Calculated properties

At the GGA-PBEsol level, KHSO3 (space group P-1) shows a volume of 13 Å³ per atom.
At the HSE06 level, CoMoSi (space group F-43m) shows a lowest optical phonon at the zone centre (negative if imaginary) of 247.1 cm⁻¹.
At the GGA-PBEsol level, Cu2Rh5Mn (space group I4/mmm) (+0.8% biaxial strain in the (100) plane) shows a volume of 13 Å³ per atom.
At the GGA-PBEsol level, Mn5CuGa4 (space group P4/mmm) shows a formation energy of 0.0 eV per atom.
At the MACE-MPA-0 (machine-learned potential) level, CrTi6Sb2 (space group Amm2) (+2% uniaxial strain along [001]) (remark: doubtful: it relaxed to a cell whose proportions differ from the given one's by over 8%) shows a volume of 18 Å³ per atom.
At the rSCAN level, AlHgZr2 (space group P4/mmm) shows a density of states within about 0.2 eV of the Fermi level of 0.697 states/eV per atom and a mean Fermi velocity of 4.211 10⁵ m/s.
According to AM05, ordered Hf0.5Ti0.5Ag5 (space group I4/mmm) (+1% uniaxial strain along [001]) has a density of states within about 0.4 eV of the Fermi level of 0.574 states/eV per atom.
According to HISS, Sn2PtSrGe (space group I4mm) (remark: without LO-TO splitting) has a highest zone-center phonon frequency of 230 cm⁻¹.
At the HSEsol level, skippenite (Bi2Se2Te) (+3.6% uniaxial strain along [0001], other dimensions held) shows a calculated smallest direct gap of 1.493 eV and a median energy of the optical transitions of 2.929 eV. Experiment gives unstrained Bi2Se2Te (alloy, R-3m) a band gap of 0.25 eV (ARPES at 10-80 K).
At the GGA-PBEsol level, Ru2B3 (space group P63/mmc) (+2% biaxial strain in the (11-20) plane, other dimensions held) shows a calculated band gap of 0.0 eV.
According to SCAN, CdBeSi2As4 (space group I-4) has a hole mass (harmonic mean over directions) of 0.219 m_e.
At the GGA-PBEsol level, TaAlCa2O6 (space group Fm-3m) (on the lattice of Sr2AlTaO6) shows a mean electron effective mass of 0.78 electron masses.
At the HSE06 level, ordered MoReS1.5Te2.5 (space group P3m1) (at 1.5 GPa) shows a net magnetic moment of 0.1 μB per atom.
According to AM05, Zr8NiRuGa2 (space group P422) (remark: doubtful: the average over energy may be far from the value at the Fermi level itself, and can even change the other way) has a density of states within about 0.4 eV of the Fermi level of 1.241 states/eV per atom.
At the PET-MAD-S 1.6 (machine-learned potential) level, ZrScP2 (space group R-3m) (+2.4% uniaxial strain along [0001]) shows a volume of 19 Å³ per atom.
At the r²SCAN level, Nb3Si5C8 (space group P3m1) (+1.2% uniaxial strain along [1-100]) shows a lattice constant a of 3.209 Å, a lattice constant c of 21.54 Å, a density of 4.486 g/cm³, a mean distance to the nearest neighbour of 1.939 Å, a shortest distance from Si to its first shell of neighbours of 1.877 Å and a longest distance from Si to its first shell of neighbours of 1.956 Å.